Computed values

orthorhombic NbTa5 [Cmmm] (on the lattice of NbMo5) was studied in DFT (PBEsol), where its DOS within ~0.2 eV of EF equals 1.132 states/eV per atom.

Within AM05, a sheet of Sn2S3Se is found to have a hole effective mass mh* harmonically averaged over directions of 0.450 mₑ.

Ni [Fm-3m] (started as Fmmm) was studied in DFT-LDA, where its elastic stiffness coefficient c12 equals 212.1 GPa, its elastic stiffness coefficient c44 equals 156.8 GPa, its largest local magnetic moment (spin contribution) equals 0.652 Bohr magnetons, its energy relative to the face-centred cubic (fcc) structure equals 0.00 meV/atom, its Poisson's ratio νH in the Hill approximation equals 0.308 and its speed of sound (longitudinal, polycrystalline) equals 6.520 km/s. As measured, Ni (Fm-3m) has a C12 of 147.3 GPa (fcc), a C44 of 124.2 GPa (fcc), an ordered moment of 0.62 μB (for Ni, neutron scattering), a Poisson's ratio of 0.312 (293 K, unmagnetised, soft) and a longitudinal speed of sound of 5.63 km/s (293 K, isotropic solid).

A freestanding sheet of CsF was studied in HSE06 hybrid DFT, where its computed E_gap equals 5.7 eV.

rhombohedral ordered Mg0.5Zn0.5WO3 [R3] was studied in BLYP, where its formation energy per atom equals -2.0 eV/atom.

Within PET-OMat-S (machine-learned potential), tetragonal NaAlSi [P4/nmm] (+0.75% biaxial strain in the (001) plane) is found to have a minimum optical phonon frequency ω_min at the Γ point (imaginary modes negative) of 108.4 cm-1.

tetragonal ordered In0.5Al0.5As [P4/mmm] was studied in WC, where its DOS within ~0.2 eV of EF equals 0.503 states/eV per atom and its mean Fermi velocity ⟨vF⟩ equals 6.811 10⁵ m/s.

rhombohedral ordered GeSe0.4Te0.6 [R-3m] (at 0.5 GPa) was studied in DFT (PBEsol), where its volume equals 24 Å3/atom.

Within DFT (PBEsol), orthorhombic MnFePt2 [Pmmm] is found to have a formation energy per atom of -0.3 eV/atom.

Within DFT (PBEsol), cubic Li2AuSn [F-43m] (on the lattice of Li2AuGe) (remark: without LO-TO splitting) is found to have a maximum zone-center phonon frequency (no LO-TO splitting) of 416 cm-1.

rhombohedral TiMn3O6 [R3] was studied in DFT (PBEsol), where its unit-cell edge length a equals 4.984 angstrom, its c equals 14.00 angstrom, its density equals 5.106 g/cm3 and its mean nearest-neighbor separation equals 1.917 angstrom.

Within DFT (PBE), monoclinic CaTiPd4P4 [C2/m] is found to have a formation energy per atom of -0.7 eV/atom.